{"formula": "Mn3Co4Ru2Bi3", "sg": "Imm2", "xc": "PBEsol", "magnetic moment per atom [μB per atom]": 1.33}
{"formula": "FeB-type MnB", "sg": "Pnma", "case": "+2% biaxial strain in the (100) plane", "xc": "PBEsol", "magnetic moment per atom [μB per atom]": 0.89, "experiment": "unstrained MnB (Pnma): saturation moment per atom = 0.96 μB"}
{"formula": "Cu2PtMn", "sg": "I4/mmm", "case": "+4.5% uniaxial strain along [110]", "xc": "HSE06", "magnetic moment per atom [μB per atom]": 1.14}
{"formula": "ScGdO2", "sg": "R-3m", "xc": "HSE06", "magnetic moment per atom [μB per atom]": 1.75}
{"formula": "Nb2VAu9", "sg": "P-3m1", "xc": "TM", "remark": "doubtful: a missing or small moment may come from starting with too little spin, or none", "magnetic moment per atom [μB per atom]": 0.26}
{"formula": "Fe4AsP", "sg": "Imma", "xc": "optB88-vdW", "remark": "not the ground state", "magnetic moment per atom [μB per atom]": 1.04}
{"formula": "Zn3MnO4", "sg": "P-43m", "xc": "PBEsol+SOC", "magnetic moment per atom [μB per atom]": 0.62}
{"formula": "Ge2MoSiO6", "sg": "R3", "xc": "r2SCAN+rVV10", "magnetic moment per atom [μB per atom]": 0.20}
{"formula": "Au2Ti", "sg": "I4/mmm", "xc": "HISS", "magnetic moment per atom [μB per atom]": 0.34}
{"formula": "1T-VSe2", "sg": "P-3m1", "case": "+2% uniaxial strain along [0001], other dimensions held", "xc": "HSE06+D3(BJ)", "magnetic moment per atom [μB per atom]": 0.34}
{"formula": "Sr2MnO4", "sg": "I4/mmm", "case": "+1.2% biaxial strain in the (100) plane", "xc": "r2SCAN", "remark": "not the ground state", "magnetic moment per atom [μB per atom]": 0.43}
{"formula": "CoCa2O3", "sg": "Immm", "xc": "r2SCAN", "magnetic moment per atom [μB per atom]": 0.17}
{"formula": "Fe3ZnY2", "sg": "R-3m", "xc": "r2SCAN", "magnetic moment per atom [μB per atom]": 0.92}
{"formula": "AlCoRu", "sg": "Cmcm", "xc": "HSE06", "magnetic moment per atom [μB per atom]": 0.95}
{"formula": "rhombohedral FeF3", "sg": "R-3c", "xc": "LAK", "remark": "not the ground state", "magnetic moment per atom [μB per atom]": 1.25}
{"formula": "AgMnInTe3", "sg": "P1", "case": "-1.5% biaxial strain in the (100) plane", "xc": "HSE06", "magnetic moment per atom [μB per atom]": 0.00}
{"formula": "AgGdO", "sg": "P4/nmm", "xc": "PBEsol+U", "magnetic moment per atom [μB per atom]": 2.33}
{"formula": "Eu4SSe2Te", "sg": "Cmmm", "xc": "LDA+U", "magnetic moment per atom [μB per atom]": 3.50}
{"formula": "FeGe2 (iron digermanide)", "sg": "I4/mcm", "case": "at 6 GPa", "xc": "rMGGAC", "magnetic moment per atom [μB per atom]": 0.52}
{"formula": "GaCoMn2", "sg": "F-43m", "xc": "PBEsol+SOC", "remark": "doubtful: the run may have ended in a false, metastable or unconverged electronic or spin state", "magnetic moment per atom [μB per atom]": 1.79, "experiment": "net moment = 0.512 μB/atom (at 2 K, by magnetometry, on a single crystal)"}
{"formula": "SnZnNiCo", "sg": "F-43m", "xc": "MVS", "magnetic moment per atom [μB per atom]": 0.31}
{"formula": "SnMnNa2Cl6", "sg": "R3", "xc": "r2SCAN", "magnetic moment per atom [μB per atom]": 0.50}
{"formula": "Cu2NiRh", "sg": "Pmm2", "xc": "PBEsol+SOC", "magnetic moment per atom [μB per atom]": 0.23}
{"formula": "In9Mo2Nb", "sg": "Fmmm", "xc": "LDA (VWN)", "magnetic moment per atom [μB per atom]": 0.09}